DFT-PBEsol gives orthorhombic Ga$_{2}$AlP$_{3}$ (space group Imm2, no. 44) a volume of 20 Å³ per atom.

DFT (r2SCAN) gives Zr2Se3S (space group P21) a volume of 23 Å³ per atom.

Experimentally, Ge (Fd-3m) has a volume of 22.64 Å³/atom (298 K, diffraction). SevenNet-0 (machine-learned potential) predicts that cubic germanium (space group Ia$\bar{3}$, no. 206) has a volume of 22 Å³ per atom.

In experiments on SnZrF6 (P2/c), the volume is 13.83 Å³/atom (295 K, diffraction). rev-vdW-DF2 predicts that monoclinic SnZrF$_{6}$ (space group P2/c, no. 13) has a volume of 14 Å³ per atom.